Simulation summary

HSE06 gives Li3LuAt6 (space group P312, No. 149) a computed Eg^dir of 3.29 eV.
HSE06 gives Mg4P6N12Te (space group P1, No. 1) a computed Eg^dir of 4.62 eV.
Experimentally, Sb2O3 (Pccn) has an optical gap of 3.32 eV (taking the transition as direct, at an unstated temperature, by diffuse reflectance, on a powder). HSE06 gives Sb2O3 (space group Fd-3m) a computed Eg^dir of 4.35 eV.
HSE06 predicts that Na4Zn2SnGeS8 (space group P1, No. 1) has a computed Eg^dir of 3.23 eV.